[HSE12s] Co4 Hf1 In4 Ni4 Zr3 [P-43m]: total magnetic moment per atom = 0.5 Bohr magnetons per atom
[r²SCAN] Sr1 Te3 [P-42₁m]: hole conductivity effective mass (directional harmonic mean) = 0.867 m_e, median optical transition energy E_med = 2.824 eV
[r²SCAN] Ca1 Ni2 P4(100) [Fddd], 3.8 Å film: surface energy γ = 0.8 J/m2
[SevenNet-0 (machine-learned potential)] Al6 Co5 Fe1(010) [Cmmm], 18.0 Å film: surface energy γ = 2.1 J/m2
[r²SCAN] Ge1 Zr3 [P1], neutral zirconium self-interstitial (Zrᵢ), 32-atom cell, Zr-rich: E_form = 3.3 eV
[HSE] Hf3 In1 Rh4 [R-3m], neutral vacant hafnium site (Va_Hf) (14-fold site), 32-atom cell: DOS within ~0.4 eV of E_F = 0.521 states/eV per atom
[GGA-PBEsol] Co2 Fe3 Rh1 [P4/mmm], neutral vacant rhodium site (Va_Rh), 24-atom cell: DOS within ~0.4 eV of E_F = 0.883 states/eV per atom, spin polarization around the Fermi energy = -58.63 %, total magnetization of the cell = 50.84 μB, maximum site-projected spin moment = 2.939 μB
[AM05] ilmenite-type ZnSiO₃, substitutional tantalum on the zinc site (Ta_Zn), 1 in 8 (remark: doubtful: it includes the strain energy of another functional's geometry): substitution energy E_sub = 2.7 eV
[r2SCAN+D3(BJ)] S5 Se3 Sn3 Zr1 [P3m1]: calculated width of the largest electronic gap close to E_F = 1.049 eV, calculated energy separation between the highest filled and lowest empty states = 1.049 eV
[rMS-RPBEl] BaTeSe2 [P4mm], Y substituting for Ba, 1 in 8 (remark: doubtful: it includes the strain energy of another functional's geometry): substitution energy E_sub = 1.0 eV
[r2SCAN+D3(BJ)] Cl4 Nb1 [C2/m]: cell volume per atom = 24 Å³ per atom; vs measured: volume 24.57 Å³/atom (diffraction)
[GGA-PBEsol] Ag3 Rb1 Te2 [P-3m1], neutral vacant silver site (Va_Ag), 36-atom cell, from the pure elements: E_form = 1.0 eV
[HSE] Cd2 Hg2 Mg1 Te5(11-20) [R3m], 9.2 Å film: conduction band minimum below the vacuum level = 3.8 eV
[r²SCAN] Pd5 Te2(001) [C2/m], 11.8 Å film (remark: doubtful: a label or description may not fit the structure that was computed): surface energy γ = 0.7 J/m2
[r²SCAN] Pd1 Se2 [Pa-3], substitutional oxygen on the selenium site (O_Se), 1 in 16: lattice parameter a = 6.195 Å, mean distance between the dopant and its 4 nearest neighbours = 2.525 Å, atomic volume change ΔΩ/Ω_0 = -2.004 %
[BEEF-vdW] F5 Ni1 Y1 [C2/c] (remark: not the ground state): total magnetic moment per atom = 0.3 Bohr magnetons per atom
[rVV10] Mo3 Nb1 S8 [Cm], sheet, 2 layers: energy of cleavage = 0.5 J/m2
[GGA-PBEsol] Ba1 O6 Pt1 Te1 [P312]: formation energy from the elements = -1.5 eV per atom
[r²SCAN] InGaAs2 [R-3m]: cell volume per atom = 21 Å³ per atom
[DFT-LDA] Au3 Pt4 [R-3m], substitutional palladium on the platinum site (Pd_Pt) (site 1 of 2), 6.25% Pd: DOS within ~0.4 eV of E_F = 0.992 states/eV per atom
[r²SCAN] Nb11 W1 [Immm], neutral vacant niobium site (Va_Nb) (site 3 of 5), 36-atom cell: DOS within ~0.4 eV of E_F = 1.256 states/eV per atom
[GGA-PBEsol] MgPb4Se5 [C2/m]: average electron effective mass = 0.19 m_e
[r2SCAN+SOC] ScCu5Sn2 [P4/mmm], Y substituting for Sc, 1 in 4: substitution energy E_sub = 0.2 eV
[HSEsol] Ga1 Nb6 Pd1 [Pm-3], neutral palladium antisite on the gallium site (Pd_Ga), 32-atom cell: DOS within ~0.4 eV of E_F = 0.909 states/eV per atom